Calculated properties

Ti₃MoAl₂ (No. 65)
functional: DFT (PBEsol)
formation energy: -0.4 eV/atom

stibnite Sb2S3 (Pnma), Ir substituting for Sb (3-fold site), 1 in 24
functional: r2SCAN+D3(BJ)
⟨d⟩ from the doped site to its 3 NNs: 2.364 Å
change in cell volume per atom: -1.119 %

Ti₄Fe (No. 87)
functional: DFT-LDA
density of states N(E) averaged over approximately E_F ± 0.2 eV: 1.344 states/eV per atom

HfNiZn11 (P-1), neutral O interstitial, 26-atom cell
functional: r2SCAN meta-GGA
greatest distance moved by any host atom: 0.501 Å

ScPt₅P (No. 123), V_Pt⁰ defect (12-fold site), 28-site supercell, all Δμ = 0 relative to the elemental phases
functional: PET-MAD-S 1.6 (machine-learned potential)
E_f: 1.3 eV

LiAgGa2Se4 (I-4), neutral Ga vacancy (site 2 of 2), 32-atom cell
functional: DFT (PBEsol)
theoretical largest gap near E_F: 1.233 eV
theoretical electronic gap between occupied and empty levels: 0.000 eV
experimental value: undoped Li0.5Ag0.5GaSe2 (alloy, I-42d): band gap 2.2 eV

PdSi2P3 (Imm2), As substituting for P (next to 2 Pd and 2 Si), 1 in 15
functional: r2SCAN meta-GGA
density of states N(E) averaged over approximately E_F ± 0.4 eV: 0.136 states/eV per atom

PtAuGa₂ (No. 164), Ag_Au defect, substituted fraction x = 1/9
functional: r2SCAN+SOC
remark: doubtful: it includes the strain energy of another functional's geometry
substitution energy: 0.6 eV

Pb₄SSeTe₂ (No. 8), (010) facet, thickness t = 6.6 Å
functional: sX-LDA
theoretical band gap E_g: 0.6 eV

YFeC (No. 131)
functional: HSE06 hybrid DFT
density of states N(E) averaged over approximately E_F ± 0.4 eV: 0.287 states/eV per atom
DOS spin polarization near E_F: 15.66 %
largest single-site spin moment (m_max): 2.696 μ_B

Pb₄Sn₄S₂Te₅Se (No. 10)
functional: HSE06 hybrid DFT
theoretical band gap E_g: 0.3 eV

ZrAu2Al2 (P4/nmm)
functional: PET-OMat-S (machine-learned potential)
remark: without LO-TO splitting
highest Γ-point phonon frequency: 393 cm^-1

ScSbSe₂Te (No. 8)
functional: r2SCAN+D3(BJ)
cell volume per atom: 27 Å³ per atom

YAM (Y₄Al₂O₉), V_O⁰ defect (site 4 of 9), periodic cell with 60 atoms
functional: r2SCAN meta-GGA
theoretical largest gap near E_F: 2.615 eV
theoretical electronic gap between occupied and empty levels: 2.615 eV

Ru₅RhPt₂ (No. 156), (112̄0) facet, thickness t = 5.4 Å
functional: HSE06 hybrid DFT
density of states N(E) averaged over approximately E_F ± 0.2 eV: 0.915 states/eV per atom

Mg₆Y₂Zr (No. 191), (101̄0) facet, thickness t = 7.7 Å
functional: HSE12s
E_vac − E_F: 3.8 eV

Pt₃Cu₂ (No. 166)
functional: HSE06 hybrid DFT
theoretical band gap E_g: 0.0 eV

YTaN2O (Pmc21), neutral Y vacancy, 40-atom cell
functional: DD-RSH-CAM
remark: doubtful
theoretical largest gap near E_F: 2.213 eV
experimental value: undoped YTaN2O (alloy, Pnma): band gap 2.1 eV (diffuse reflectance)

Fe₁₁Si₅ (No. 221)
functional: TPSS
density of states N(E) averaged over approximately E_F ± 0.4 eV: 0.714 states/eV per atom
DOS spin polarization near E_F: 49.48 %
largest single-site spin moment (m_max): 2.581 μ_B

Ag2InSe2S (Cc), (010) surface, 6.2 Å film
functional: r2SCAN+D3(BJ)-ATM
remark: doubtful: it includes the strain energy of another functional's geometry
surface energy σ: 0.5 J/m²

L12 Pt₃In
functional: r2SCAN+D3(BJ)+SOC
formation energy: -0.4 eV/atom

LaLuCu₂O₆ (No. 155)
functional: SevenNet-0 (machine-learned potential)
Γ-point frequency of the computational cell's topmost phonon branch: 528.0 cm^-1

B₄NP₂As (No. 8), (010) facet, thickness t = 4.6 Å
functional: r2SCAN meta-GGA
ionisation energy: 5.9 eV

HgIn₂PbBr₄ (No. 12)
functional: DFT (PBEsol)
compression modulus: 21 GPa